## Rb$_{2}$CsPO$_{4}$ (space group I$\bar{4}$2m)
hybrid DFT (HSE06) results
V/N: 20.9 Å3/atom

## IrTi$_{2}$WO$_{8}$ (space group Cmm2), ε_[001] = -1.5%, uniaxial
DFT (r2SCAN) results
V/N: 10.8 Å3/atom

## MoV$_{4}$Ta (space group Cmmm)
DFT-PBEsol results
V/N: 14.2 Å3/atom

## hexagonal V2MoCrN4 (space group P-6m2, #187)
DFT-PBEsol results
V/N: 8.6 Å3/atom

## Ti2Si2O7 (space group C2/m), +2.25% uniaxial strain along [010]
DFT-PBEsol results
V/N: 11.0 Å3/atom

## PtZr$_{2}$HfSe$_{8}$ (space group P2/m)
r2SCAN+D3(BJ) results
V/N: 24.2 Å3/atom

## PbZrBaO$_{5}$ (space group C2/c), under biaxial strain of +0.5% in the (100) plane
DFT (r2SCAN) results
V/N: 16.9 Å3/atom

## alpha-PbO2-type SnO$_{2}$ (space group Pbcn), under biaxial strain of -4.5% in the (100) plane
SCAN results
V/N: 11.4 Å3/atom
experiment: unstrained SnO2 (P42/mnm): volume 11.91 Å³/atom (diffraction)

## ReWMoTaSe$_{8}$ (space group Pmm2)
rVV10 results
V/N: 21.6 Å3/atom

## TiV$_{4}$C$_{5}$ (space group R$\bar{3}$m)
DFT (r2SCAN) results
V/N: 9.1 Å3/atom

## MoW$_{3}$O$_{12}$ (space group I4mm), under biaxial strain of -1% in the (110) plane
DFT (r2SCAN) results
V/N: 13.9 Å3/atom

## Ni$_{2}$La$_{3}$S$_{6}$ (space group I4/mmm), under biaxial strain of +2.4% in the (001) plane
PET-OMat-S (machine-learned potential) results
V/N: 22.5 Å3/atom

## Pb$_{3}$SnMn$_{2}$ (space group Fmm2), under biaxial strain of -1.2% in the (001) plane
PET-OMat-S (machine-learned potential) results
V/N: 22.6 Å3/atom

## PtAu2InBi (space group P3m1)
hybrid DFT (HSE06) results
V/N: 24.8 Å3/atom

## C5H4N2O2 (space group P21/m), at 3 GPa
PET-OMat-S+D3(BJ) (machine-learned potential) results
V/N: 8.5 Å3/atom
experiment: C5H4N2O2 (P21/m) at ambient pressure: volume 10.17 Å³/atom (293 K, diffraction)

## Ir$_{6}$CrTa (space group P4/mmm)
hybrid DFT (HSE06) results
V/N: 14.2 Å3/atom

## AlGa$_{2}$N$_{2}$P (space group Imm2)
MACE-MPA-0 (machine-learned potential) results
V/N: 14.1 Å3/atom

## TaO$_{2}$ (space group I4$_{1}$/a)
DFT-PBEsol results
V/N: 11.6 Å3/atom
experiment: volume 11.31 Å³/atom (diffraction)

## ZrB$_{12}$ (space group Fm$\bar{3}$m)
SevenNet-0 (machine-learned potential) results
V/N: 7.8 Å3/atom
experiment: volume 7.81 Å³/atom (140 K, diffraction)

## Ti2SnN (space group P63/mmc), -1% biaxial strain in the (0001) plane
DFT (r2SCAN) results
V/N: 14.4 Å3/atom

## NbCa$_{2}$N$_{3}$ (space group C2/c)
DFT (r2SCAN) results
V/N: 15.7 Å3/atom

## W3Mo2 (space group Fmmm), +0.75% uniaxial strain along [001]
DFT (LDA) results
V/N: 15.4 Å3/atom

## MoV$_{5}$ (space group P$\bar{3}$m1)
WC results
V/N: 13.5 Å3/atom

## Sc$_{2}$MgS$_{4}$ (space group Fd$\bar{3}$m)
DFT-PBEsol results
V/N: 21.2 Å3/atom
experiment: volume 21.43 Å³/atom (diffraction)

## Zr6N6TeS2 (space group P-31m)
hybrid DFT (HSE06) results
V/N: 15.2 Å3/atom

## RhRuZr$_{6}$ (space group I4/mmm), under biaxial strain of -2.4% in the (001) plane
DFT-PBEsol results
V/N: 19.1 Å3/atom

## AlLaPAs (space group Cm)
DFT (r2SCAN) results
V/N: 26.2 Å3/atom

## Pt7Al (space group Fm-3m)
DFT (r2SCAN) results
V/N: 15.1 Å3/atom

## Ni8PdAuSn2 (space group P-1), at 5 GPa
DFT-PBEsol results
V/N: 12.4 Å3/atom

## Cu2ZnPbS4 (space group Ama2)
MACE-MPA-0 (machine-learned potential) results
V/N: 21.2 Å3/atom

## WS2 (space group P-6m2), at 0.5 GPa
rev-vdW-DF2 results
V/N: 18.3 Å3/atom
experiment: WS2 (R3m) at ambient pressure: volume 17.74 Å³/atom (diffraction)

## In4N2AsSb (space group Pmm2)
rev-vdW-DF2 results
V/N: 23.0 Å3/atom